{"formula": "tetragonal PbSnTe2", "sg": "P4/mmm, tetragonal", "case": "(110) face, 13.0 Å thick layer", "xc": "PW91", "CBM depth below vacuum [eV]": 3.63}
{"formula": "BaSrTiSnO6", "sg": "I-4", "xc": "rigid-ion Morse (force field)", "remark": "doubtful", "GH [GPa]": 90.59, "isotropic Young's modulus in the Voigt–Reuss–Hill (VRH) scheme [GPa]": 228.6, "highest Γ-point phonon frequency of the simulation cell [cm⁻¹]": 832.7, "Poisson's ratio from the Hill-averaged bulk and shear moduli": 0.262, "vL (polycrystal) [km s⁻¹]": 6.734, "polycrystalline transverse sound velocity [km s⁻¹]": 3.826}
{"formula": "hexagonal gallium(III) phosphide", "case": "(10-10) face, 10.0 Å thick layer", "xc": "r²SCAN", "calculated lowest direct band-gap energy E_dir [eV]": 1.797, "experiment": "GaP (wurtzite, P63mc): band gap 2.13 eV (nanostructure, 4 K)"}
{"formula": "monoclinic MgCd2S2Se", "sg": "Cm, monoclinic", "case": "neutral Se vacancy defect, -2.4% biaxial strain in the (11-20) plane of the ordered structure, 24-atom supercell, referenced to the pure elements", "xc": "PBE+D3", "remark": "doubtful: it includes the strain energy of another functional's geometry", "defect formation energy [eV]": 2.41}
{"formula": "thortveitite-type yttrium pyrosilicate", "case": "(110) face, 10.8 Å thick layer", "xc": "HSE06@PBE", "calculated E_gap [eV]": 5.86}
{"formula": "elpasolite Rb2KVF6", "case": "O dopant on a F site, with 8.33% oxygen", "xc": "GGA-PBEsol", "total spin magnetic moment of the cell [μB]": 3, "maximum local spin moment [μB]": 1.795}
{"formula": "orthorhombic ordered Mg0.6Cd0.4O", "sg": "Immm, orthorhombic", "case": "(010) face, 8.9 Å thick layer", "xc": "GGA-PBE", "ionization potential [eV]": 5.02}
{"formula": "ordered Hf0.5Zr0.5S3", "case": "two-dimensional (2D) nanosheet", "xc": "r²SCAN+rVV10", "remark": "doubtful: it includes the strain energy of another functional's geometry", "heat of formation [eV atom⁻¹]": -1.45}
{"formula": "L21 VCo2Sn", "case": "Ta dopant on a vanadium site, 1-in-8 replacement", "xc": "GGA-PBEsol", "total spin magnetic moment of the cell [μB]": 24.11, "maximum local spin moment [μB]": 1.096}
{"formula": "monoclinic ordered Ga0.875Al0.125As", "sg": "Pm, monoclinic", "case": "N dopant on an As site (site 1 of 6), 1-in-16 replacement", "xc": "GGA-PBEsol", "calculated gap between the highest occupied and lowest unoccupied levels [eV]": 0.103}
{"formula": "rhombohedral LiCrSSe", "sg": "R3m, rhombohedral", "case": "neutral S vacancy defect, pure-element reservoirs, 28-atom supercell", "xc": "MACE-MPA-0 (machine-learned potential)", "defect formation energy [eV]": 2.65}
{"formula": "monoclinic SnZnSi2O6", "sg": "C2/c, monoclinic", "case": "(001) face, 5.1 Å thick layer", "xc": "GGA-PBEsol", "surface energy per unit area [J m-2]": 0.62}